According to GGA-PBEsol, Mg₂CdS₂Te (Cmc2₁, #36) (+1.5% biaxial strain in the (001) plane) has a cell volume per atom of 26.6 Å³/atom. According to r²SCAN, wurtzite indium(III) antimonide has a calculated density of 5.570 g/cm³, an average nearest-neighbor distance of 2.838 Å, a unit cell dimension a of 4.625 Å, a c lattice constant of 7.614 Å and a minimum nearest-neighbour distance for In of 2.838 Å. Measurements on InSb (F-43m) find a density of 5.78 g/cm³ (300 K). Measurements on InSb (P63mc) find a = 4.571, c = 7.522 Å (nanostructure, X-ray diffraction). At the r2SCAN+rVV10 level, GeSi₃C₃Sn (P3m1, #156) (-1% uniaxial strain along [0001]) shows a computed VBM–CBM gap of 0.00 eV. At the GGA-PBEsol level, PtPd3Ni4 (I4/mmm) (-3% biaxial strain in the (001) plane) shows an electronic DOS in a window of about ±0.2 eV centered on the Fermi energy of 1.532 states/eV per atom, an electron spin polarization in an energy window around E_F of -67.16 %, a largest atomic spin magnetic moment of 0.730 μB, an E_strained − E_unstrained of 19.10 meV atom⁻¹ and an average in-plane stress (σ_xx + σ_yy)/2 (tensile > 0) of -8.646 GPa. At the MS-PBEl level, SrCd₃Al₂ (P6/mmm, #191) shows a cell volume per atom of 23.8 Å³/atom. At the DFT-LDA level, C6FI2N3O6 (C2) shows a computed VBM–CBM gap of 1.60 eV. At the rVV10 level, C₁₀H₈N₂S (P-1, #2) (remark: doubtful) shows a hole conductivity effective mass (directional harmonic mean) of 3.283 m₀. At the r2SCAN+rVV10 level, a sheet of ZrSnSe₄ shows a workfunction of 6.20 eV. According to optPBE-vdW, ZrPt₄Se₈Te₂ (P3m1, #156) has an enthalpy of formation of -0.51 eV atom⁻¹. At the PET-OMAD-S+D3(BJ) (machine-learned potential) level, CdZnSSe (P6₃mc, #186) (-1% biaxial strain in the (10-10) plane) shows an E_strained − E_unstrained of 1.365 meV atom⁻¹ and an average in-plane stress (σ_xx + σ_yy)/2 (tensile > 0) of -0.946 GPa. At the HSE level, CoFe₇ (Fm-3m, #225) shows a cell volume per atom of 12.6 Å³/atom. At the DFT-LDA level, YIr₂GeP (I4mm, #107) shows an electronic DOS in a window of about ±0.2 eV centered on the Fermi energy of 0.367 states/eV per atom. According to HSE, Ga₃Al₂P₂Sb₃ (I-4m2, #119) (remark: doubtful: it includes the strain energy of another functional's geometry) has an enthalpy of formation of -0.33 eV atom⁻¹. At the PET-OMat-S (machine-learned potential) level, Pt5PdCo6 (Immm) shows a cell volume per atom of 13.4 Å³/atom. At the GGA-PBEsol level, Sr₂TiPtO₆ (I4/m, #87) (remark: without LO-TO splitting) shows a highest-frequency Γ mode without LO–TO splitting of 797 1/cm. According to DFT-LDA, LuNi₅ (P6/mmm, #191) has an electronic DOS in a window of about ±0.2 eV centered on the Fermi energy of 1.235 states/eV per atom and a largest atomic spin magnetic moment of 0.000 μB. At the SevenNet-0 (machine-learned potential) level, BaCaPBr (R-3m, #166) shows a lowest ω_opt(Γ) (< 0 if imaginary) of 39.56 1/cm. At the r2SCAN+D3(BJ)-ATM level, Zr₃AlN (Cmcm, #63) (+0.8% biaxial strain in the (010) plane) shows an electronic DOS in a window of about ±0.2 eV centered on the Fermi energy of 0.517 states/eV per atom. At the r²SCAN level, HgVF₆ (R-3, #148) shows a calculated density of 5.530 g/cm³, an average nearest-neighbor distance of 1.906 Å, a unit cell dimension a of 5.119 Å, a c lattice constant of 14.51 Å and an average V-site bond length (6 nearest neighbors) of 1.848 Å. According to r²SCAN, dinickel silicide (Ni₂Si) (Pnma, #62) (-1.5% biaxial strain in the (100) plane) has a maximum distance from Si to its first-shell neighbors of 2.808 Å and a strain perpendicular to the (100) plane of 2.216 %. According to TM, Cr₄Al₁₁ (P-1, #2) has an electronic DOS in a window of about ±0.4 eV centered on the Fermi energy of 0.480 states/eV per atom, an electron spin polarization in an energy window around E_F of -27.61 % and a largest atomic spin magnetic moment of 1.713 μB. At the HSE06+D3 level, monoclinic benzene (C₆H₆) (P2₁/c, #14) (at 4 GPa) shows a unit cell dimension a of 5.190 Å, a b-axis length of 5.158 Å, a c lattice constant of 7.233 Å, a calculated density of 1.418 g/cm³, an average nearest-neighbor distance of 1.079 Å and a shortest C–X distance (X in the first shell) of 1.079 Å. At the r²SCAN level, Ca₃SiO (Imma, #74) (-1.5% biaxial strain in the (010) plane) shows an E_strained − E_unstrained of 5.026 meV atom⁻¹ and an average in-plane stress (σ_xx + σ_yy)/2 (tensile > 0) of -2.510 GPa. According to r2SCAN50+SOC, C₃Cl₃N₃ (C2/c, #15) has a computed VBM–CBM gap of 8.23 eV.